Computed values

Compound  Symmetry  Case  measured  Functional  Volume [Å³/atom]
Zr₅Ga₂C₃  R-3m, rhombohedral  -  -  r2SCAN+rVV10  16.1
NaAuIn₂  Cmcm, orthorhombic  -  -  r²SCAN  23.1
HoMgNi  P-62m  -  -  GGA-PBEsol  19.0
NdRhZn  Pnma, orthorhombic  -  -  r²SCAN  19.8
Ta2WRu  Fm-3m  -  -  r²SCAN  16.2
lyonsite-type Li₂Zn₂Mo₃O₁₂  -  -  -  r2SCAN+U  12.3
ScSbS₃  P2₁/m, monoclinic  -  -  r2SCAN+rVV10  25.5
Cu₄HfTe₄  I-42m, tetragonal  -  -  r2SCAN+rVV10  24.2
SrP₂O₆ (strontium metaphosphate)  P2₁/c, monoclinic  -  volume = 13.76 Å³/atom (diffraction)  HSE  14.1
BaIrZn₃  Imma, orthorhombic  -  -  r²SCAN  22.5
SrPtIn₄  Cmcm, orthorhombic  -  -  r²SCAN  24.6
Mg₅Pt₁₀Si₁₆  F-43m, cubic  -  volume = 16.01 Å³/atom (diffraction)  r²SCAN  16.2
LaAg2Bi2  Cmcm  -  -  r2SCAN+rVV10  25.9
Ag4NiIr3(SO4)8  P-1  -  -  r2SCANh  12.5
KZnAs  P4/nmm, tetragonal  -  KZnAs (P63/mmc): volume = 26.43 Å³/atom (diffraction)  r2SCAN+rVV10  23.7
Hf₄O  Pm-3m, cubic  no spin  -  r²SCAN  18.2
CeAgCd  P63/mmc  -  -  r²SCAN  23.6
Mn₆Co₅Ga  Cmmm, orthorhombic  -  -  r²SCAN  12.3
CaAl₂As₂  R-3m, rhombohedral  -  -  r²SCAN  23.3
Sb₂OF₈  P2/c, monoclinic  -  -  r2SCAN+rVV10  13.7
SrIrIn₄  Pmma, orthorhombic  -  -  r2SCAN+rVV10  23.8
Bi₂AsTe  R-3m, rhombohedral  -  -  r2SCAN+rVV10  29.5
TiV2O4  Fd-3m  -  -  r2SCAN+rVV10  10.8
Rh3TlPbSe2  R-3m  -  -  r2SCAN+rVV10  19.5